[r2SCAN+rVV10] Ruddlesden-Popper Sr3Zr2O7, (001) film at 0% biaxial strain, space group Cmc21, the ideal Ruddlesden-Popper cell's axes a ≤ b (remark: not checked against measurements): lattice constant a = 4.108 Å, cell parameter along the b axis = 4.108 Å, lattice parameter c = 20.886 Å, volume per formula unit = 176.21 Å³, average bond angle at the anions bridging octahedra = 157.4 °
[DFT-HSE06] wurtzite AlN with In on 8.33% of the cation sites, with the dopants filling whole columns along c, stress-free, Al44In4N48 cell (remark: not checked against measurements): a = 3.138 Å, lattice constant c = 5.031 Å
[DFT-PBEsol] polar orthorhombic (Pca21) HfO2 with Sr on 3.12% of the cation sites and compensating vacancies on 1.56% of the O sites, (001)-oriented film at 0% biaxial strain, single Hf31SrO63 special quasirandom structure (remark: not checked against measurements): a = 5.240 Å, unit-cell edge b = 5.023 Å, lattice constant c = 5.065 Å
[DFT (LDA)] perovskite SrTiO3 with 2 N for O and 1 O vacancy in 4 formula units, lowest arrangement found, stress-free, space group P1, pseudocubic axes a ≤ b ≤ c (remark: not checked against measurements): lattice constant a = 3.856 Å, cell parameter along the b axis = 3.872 Å, lattice parameter c = 3.918 Å, volume per formula unit = 58.48 Å³, average bond angle at the anions bridging octahedra = 166.4 °, max. cell-angle deviation from 90° = 0.4 °
[r2SCAN+rVV10] a (110) superlattice of rutile TiO2 and SnO2, 1 and 3 cation planes in turn, stress-free, space group Pm, the ideal rutile cell's axes a ≤ b (remark: not checked against measurements): lattice constant a = 4.722 Å, cell parameter along the b axis = 4.722 Å, lattice parameter c = 3.145 Å, volume per formula unit = 35.06 Å³, max. cell-angle deviation from 90° = 0.5 °
[DFT-r2SCAN] wurtzite AlN:O with 12.5% anion-site substitution and 4.17% of cation sites vacant for charge compensation, fully relaxed Al46N42O6 supercell (remark: not checked against measurements): a = 3.107 Å, lattice constant c = 4.960 Å
[DFT-HSE06] Pca21-phase ZrO2 doped with 6.25% Gd and 3.12% Ti (cation-site basis) and containing 1.56% compensating O vacancies (O-site basis), zero external stress, random alloy modelled by one Zr29Gd2TiO63 SQS (remark: not checked against measurements): a = 5.281 Å, unit-cell edge b = 5.087 Å, lattice constant c = 5.113 Å
[DFT (LDA)] wurtzite AlN with Zn on 16.7% of the cation sites and Ti on 16.7% of the cation sites, (0001) film at +2% biaxial strain, one quasi-random Al32Zn8Ti8N48 cell (remark: not checked against measurements): a = 3.205 Å, lattice constant c = 4.887 Å
[DFT (LDA)] layered hexagonal (held flat) Zn0.67Mg0.33O with Be on 8.33% of the cation sites, stress-free, one quasi-random Zn28Mg16Be4O48 cell (remark: not checked against measurements): a = 3.339 Å, lattice constant c = 4.343 Å
[DFT-r2SCAN] Al0.75Sc0.25N, layered hexagonal, buckling suppressed by constraint, La dopant on 4.17% of cation sites, zero external stress, random alloy modelled by one Al34Sc12La2N48 SQS (remark: not checked against measurements): a = 3.446 Å, lattice constant c = 4.333 Å
[r2SCAN+rVV10] wurtzite AlN with 4.17% Mg and 2.08% V on the cation sublattice, zero external stress, random alloy modelled by one Al45Mg2VN48 SQS (remark: not checked against measurements): a = 3.117 Å, lattice constant c = 4.980 Å
[DFT-r2SCAN] titanium-doped ZrO2 in the polar Pca2_1 phase, Ti on 6.25% of cation sites, (001)-oriented film at 0% biaxial strain, single Zr30Ti2O64 special quasirandom structure (remark: not checked against measurements): a = 5.288 Å, unit-cell edge b = 5.053 Å, lattice constant c = 5.085 Å
[r2SCAN+rVV10] a (001) superlattice of rutile TiO2 and SnO2, 5 and 1 cation planes in turn, stress-free, space group Cmcm, the ideal rutile cell's axes a ≤ b (remark: not checked against measurements; the rutile cell can't hold a distortion that may lower it): lattice constant a = 4.615 Å, cell parameter along the b axis = 4.615 Å, lattice parameter c = 2.995 Å, volume per formula unit = 31.90 Å³, max. cell-angle deviation from 90° = 0.2 °
[r2SCAN+rVV10] layered hexagonal GaN with Hf donors on 6.25% of the cation sublattice and compensating metal-site vacancies on 2.08% of it, flat layers imposed, zero external stress, random alloy modelled by one Ga44Hf3N48 SQS (remark: not checked against measurements): a = 3.321 Å, lattice constant c = 4.731 Å
[RPBE] θ-CuGa2 (P4/mmm): lattice constant a = 2.894 Å, lattice parameter c = 5.913 Å [measured: a = 2.83, c = 5.84 Å (tetragonal, 3-atom cell)]
[DFT-PBEsol] titanium-doped rocksalt Al0.67Sc0.33N, dopant site fraction 12.5%, compensating cation-vacancy site fraction 4.17%, zero external stress, random alloy modelled by one Al24Sc16Ti6N48 SQS (remark: not checked against measurements): a = 4.235 Å
[RPBE] B19 MoRh (Pmma), short axis b, intermediate axis a, long axis c (remark: the lattice has imaginary phonons at 295 K in one or more functionals): lattice constant a = 4.451 Å, unit-cell edge length b = 2.767 Å, lattice parameter c = 4.860 Å
[r2SCAN+rVV10] wurtzite GaN with Gd on 8.33% of the cation sites, stress-free, one quasi-random Ga44Gd4N48 cell (remark: not checked against measurements): a = 3.235 Å, lattice constant c = 5.220 Å
[DFT-r2SCAN] w-AlN:B with B at 8.33% of cation sites, (0001)-oriented film at -3% biaxial strain, single Al44B4N48 special quasirandom structure (remark: not checked against measurements): a = 2.973 Å, lattice constant c = 4.991 Å
[DFT-r2SCAN] random bcc Mo0.75Ti0.25 alloy: a = 3.154 Å, average Mo-Mo bond length = 2.721 Å, mean Mo-Ti bond distance = 2.738 Å, average Ti-Ti bond length = 2.801 Å
[DFT-PBEsol] perovskite cell of 4 SrTiO3 units with co-substitution of 1 Ti by Nb and 1 O by N, stress-free P1 cell, most stable ordering found, pseudocubic frame with a ≤ b ≤ c (remark: not checked against measurements): lattice constant a = 3.887 Å, cell parameter along the b axis = 3.887 Å, lattice parameter c = 4.010 Å, volume per formula unit = 60.60 Å³, average bond angle at the anions bridging octahedra = 168.8 °
[r2SCAN+rVV10] rutile-phase TiO2, (100) film at +1% biaxial strain, space group C2/m, the ideal rutile cell's axes (remark: not checked against measurements; its symmetry isn't settled): lattice constant a = 4.527 Å, cell parameter along the b axis = 4.630 Å, lattice parameter c = 2.980 Å, volume per formula unit = 31.23 Å³
[DFT-PBEsol] rutile cell of 8 TiO2 formula units with 2 Ti replaced with Ga and 1 O atom removed, minimum-energy arrangement among those tried, (001) film, biaxial in-plane strain = 0%, P1, ideal rutile coordinate system with a ≤ b (remark: not checked against measurements): lattice constant a = 4.593 Å, cell parameter along the b axis = 4.596 Å, lattice parameter c = 2.968 Å, volume per formula unit = 31.32 Å³, max. cell-angle deviation from 90° = 1.9 °
[DFT-PBEsol] B19 MoIr (Pmma), short axis b, intermediate axis a, long axis c: lattice constant a = 4.412 Å, unit-cell edge length b = 2.747 Å, lattice parameter c = 4.794 Å [measured: a = 4.429, b = 2.752, c = 4.804 Å (polycrystal, X-ray powder diffraction, on the paper's own axes)]
[DFT-PBEsol] polar orthorhombic (Pca21) Hf0.5Zr0.5O2 with Ce on 6.25% of the cation sites, (111) film at 0% biaxial strain, one quasi-random Hf15Zr15Ce2O64 cell (remark: not checked against measurements): a = 5.255 Å, unit-cell edge b = 5.067 Å, lattice constant c = 5.088 Å
[DFT (LDA)] anatase TiO2 with 1 Sb for Ti and 1 N for O in 8 formula units, lowest arrangement found, stress-free, space group Cm, the ideal anatase cell's axes a ≤ b (remark: not checked against measurements): lattice constant a = 3.759 Å, cell parameter along the b axis = 3.772 Å, lattice parameter c = 9.617 Å, volume per formula unit = 34.09 Å³
[DFT-r2SCAN] intermetallic SrAg5 (P6/mmm): lattice constant a = 5.702 Å, lattice parameter c = 4.609 Å [measured: a = 5.675, c = 4.619 Å (diffraction)]
[DFT-r2SCAN] w-Ga0.75Sc0.25N:Al with Al at 50% of cation sites, zero external stress, random alloy modelled by one Al24Sc12Ga12N48 SQS: a = 3.240 Å, lattice constant c = 5.077 Å
[DFT-r2SCAN] Ca/Hf co-doped rocksalt Al0.67Sc0.33N with 2.08% Ca and 2.08% Hf on the cation sites, zero external stress, random alloy modelled by one Al30Sc16HfCaN48 SQS (remark: not checked against measurements): a = 4.251 Å
[r2SCAN+rVV10] (11-20) 180° domain wall in wurtzite Al0.917Lu0.083N, {11-20} inversion domain boundary, 240 sites, one random draw of the alloy disorder: lattice parameter a of a single domain = 3.153 Å, unit-cell edge c of a single domain = 5.021 Å
[r2SCAN+rVV10] BaTiO3 (perovskite), (001)-oriented film under -1% biaxial strain, monoclinic Cm phase, pseudocubic axes with a ≤ b (remark: not checked against measurements; functionals give different space groups): lattice constant a = 3.966 Å, cell parameter along the b axis = 3.966 Å, lattice parameter c = 4.067 Å, volume per formula unit = 63.96 Å³, average bond angle at the anions bridging octahedra = 172.6 °, max. cell-angle deviation from 90° = 0.1 °
[DFT-HSE06] wurtzite Al0.67Sc0.33N with Hf on 12.5% of the cation sites and compensating vacancies on 4.17% of the cation sites, stress-free, one quasi-random Al24Sc16Hf6N48 cell (remark: not checked against measurements): a = 3.390 Å, lattice constant c = 4.787 Å